First-principles data

formula	space group	system	method	remark	net spin moment [μ_B/atom]	experiment
monoclinic Mn$_{2}$SiGe (100)	P2$_{1}$	4.6 Å slab	DFT-PBE	-	1.1	-
orthorhombic CoNiCuPd	Pmm2	-	DFT-PBEsol	-	0.6	-
RhCo	-	(001) slab, ~8 Å thick ({10-11} of the parent hexagonal lattice), outermost Co replaced by Pt	DFT-r2SCAN	-	0.9	-
orthorhombic FeNiB$_{2}$ (010)	Amm2	8.8 Å slab	DFT-PBE	-	0.3	-
rhombohedral CoNi (11$\bar{2}$0)	R$\bar{3}$m	3.7 Å slab	DFT (LDA)	-	1.3	-
trigonal CdMnTe$_{2}$ (10$\bar{1}$0)	P$\bar{3}$m1	14.7 Å slab	DFT-PBEsol	not the ground state	1.2	-
tetragonal CrFeNiCu	P4mm	-	DFT-PBE	-	0.6	-
orthorhombic VGeSn	Fdd2	-	DFT-PBEsol	-	0.2	-
rhombohedral Co$_{3}$Cu$_{3}$Al$_{2}$ (10$\bar{1}$0)	R$\bar{3}$m	3.5 Å slab	DFT-PBEsol	-	0.3	-
rhombohedral CoAg (10$\bar{1}$0)	R$\bar{3}$m	4.6 Å slab	BLYP	-	0.9	-
cubic VCo$_{2}$Sn (110)	Fm$\bar{3}$m	4.3 Å slab	PW91	-	0.0	-
hexagonal Mn$_{2}$IrCoGe$_{2}$ (11$\bar{2}$0)	P$\bar{6}$m2	6.2 Å slab	DFT-PBEsol	-	1.2	-
VPBr	P63mc	sheet, 3 layers	DFT (LDA)	-	0.1	-
L12-ordered Fe$_{3}$Pt	-	-	DFT-PBE	-	2.1	saturation moment per atom = 2.15 μB
rhombohedral FePt$_{2}$Ni$_{4}$ (11$\bar{2}$0)	R$\bar{3}$m	5.3 Å slab	DFT-PBE	-	0.9	-
K2MgNiF6	P4/mmm	-	optB86b-vdW+U	-	0.2	-
tetragonal Fe$_{2}$AsI	P4mm	freestanding sheet, 2-layer stack	PBE+rVV10L	-	1.2	-
ramsdellite MnO$_{2}$ (100)	Pnma	9.0 Å slab	PBE+U	not the ground state	1.0	-
tetragonal MnFe$_{2}$Ni (110)	P4/mmm	3.4 Å slab	DFT-PBE	-	2.3	-
orthorhombic Zr$_{2}$CoFeIn	Cmmm	-	DFT-PBE	-	0.3	-
fcc Co	-	-	DFT-PBEsol	-	1.6	saturation moment per atom = 1.7 μB (close-packed cubic)
hexagonal Hf$_{3}$Co$_{3}$Ge$_{2}$Si	P$\bar{6}$	-	DFT-PBEsol	doubtful	0.0	-
monoclinic Fe$_{6}$Co$_{4}$NiPt	C2/m	-	PW91	-	2.1	-
awaruite (FeNi$_{3}$)	-	-	DFT-PBEsol	-	1.2	saturation moment per atom = 1.183 μB (magnetic induction)